Simulation summary

Calculations on a neutral interstitial H atom in Br9Cs5Nb2S4 in Immm (periodic cell with 40 atoms) with HSE06 yield a calculated widest gap in the density of states around EF of 1.219 eV, a calculated energy gap between occupied and unoccupied states of 1.144 eV, a net magnetic moment of the simulation cell (spin only) of 1 μB and a largest local magnetic moment (spin contribution) of 0.450 μB. Calculations on a neutral H vacancy (site 1 of 3) in LiH3NI in P21 (24-atom cell) with r2SCAN+D3(BJ) yield a calculated widest gap in the density of states around EF of 2.721 eV and a calculated energy gap between occupied and unoccupied states of 1.763 eV. Calculations on Se on the S site (5-fold site) in AgBaLaS3 in Cmcm (site fraction 1/18) with SOGGA yield a calculated widest gap in the density of states around EF of 1.739 eV and a calculated energy gap between occupied and unoccupied states of 1.739 eV. With HSE06, we obtain for a two-dimensional crystal of PS19Te4Zr12 a calculated widest gap in the density of states around EF of 1.357 eV and a calculated energy gap between occupied and unoccupied states of 0.000 eV. With HISS, we obtain for Nb substituting for V (9-fold site) in SrV3O7 in Pmmn (1 in 12) a calculated widest gap in the density of states around EF of 2.770 eV, a calculated energy gap between occupied and unoccupied states of 2.770 eV, a net magnetic moment of the simulation cell (spin only) of 12 μB and a largest local magnetic moment (spin contribution) of 0.801 μB. Calculations on S on the O site in BrK3O in Pm-3m (25% S doping) with LDA yield a calculated widest gap in the density of states around EF of 0.907 eV and a calculated energy gap between occupied and unoccupied states of 0.907 eV. As measured, CuFSeSr (P4/nmm) has a band gap of 2.8 eV (film, UV-vis-NIR optical transmission). Calculations on Sb on the Se site in CuFSeSr in P4/nmm (site fraction 1/8) with HSE06 yield a calculated widest gap in the density of states around EF of 1.658 eV, a calculated energy gap between occupied and unoccupied states of 0.000 eV and a largest local magnetic moment (spin contribution) of 0.285 μB. Calculations on Mg on the Sc site in CsS2Sc in R-3m (site fraction 1/7) with r²SCAN yield a calculated widest gap in the density of states around EF of 2.146 eV and a calculated energy gap between occupied and unoccupied states of 0.000 eV. Calculations on a neutral I vacancy (site 2 of 2) in ZrS2I2 in P-1 (30-atom cell) with HSE06+SOC yield a calculated widest gap in the density of states around EF of 0.926 eV, a calculated energy gap between occupied and unoccupied states of 0.923 eV, a net magnetic moment of the simulation cell (spin only) of 1 μB, a largest local magnetic moment (spin contribution) of 0.355 μB and a maximum absolute m_orb over all atomic sites of 0.006 μB. As measured, undoped Ca2Nb2O7 (phase not stated) has a band gap of 4.3 eV (powder). With PBEsol, we obtain for Cr on the Nb site in pyrochlore Ca2Nb2O7 (site fraction 1/8) a calculated widest gap in the density of states around EF of 0.559 eV and a calculated energy gap between occupied and unoccupied states of 0.000 eV. With SOGGA, we obtain for Cd4ZnSe2Te3 in C2 a calculated widest gap in the density of states around EF of 0.449 eV and a calculated energy gap between occupied and unoccupied states of 0.449 eV. In the lab, undoped SiO2 (quartz, P3121) shows a band gap of 9.0 eV (approximate). With LDA, we obtain for Ga substituting for Si (site 3 of 4) in SiO2 in P21/c (1 in 16) a calculated widest gap in the density of states around EF of 5.436 eV and a calculated energy gap between occupied and unoccupied states of 0.068 eV.